[PBE+U] Mn3Tl2Te6O18 in P-1: maximum site-projected spin moment = 4.610 Bohr magnetons
[HSEsol] CrGaS2Cl2 in Pmm2, on the lattice of CrGaS2Br2: maximum site-projected spin moment = 3.077 Bohr magnetons
[AM05] MnS in I-4m2: maximum site-projected spin moment = 3.996 Bohr magnetons [lab value: MnS (Fm-3m): ordered moment = 4.54 μB (powder, for Mn, 4.2 K, neutron diffraction)]
[PBE] KV6Au4 in Fddd: maximum site-projected spin moment = 0.000 Bohr magnetons
[PBE] O3-type NaCrO2, -1% [1-100] uniaxial strain (remark: not the ground state): maximum site-projected spin moment = 2.702 Bohr magnetons
[HSE06] ScBiRu2O6 in R3, no. 146: maximum site-projected spin moment = 0.659 Bohr magnetons
[r2SCAN] Cs2Bi2Cr2O7 in C2/m: maximum site-projected spin moment = 2.660 Bohr magnetons
[HSE06] CuCrHfSe4 in P2/m, no. 10, -1% [001] uniaxial strain: maximum site-projected spin moment = 3.113 Bohr magnetons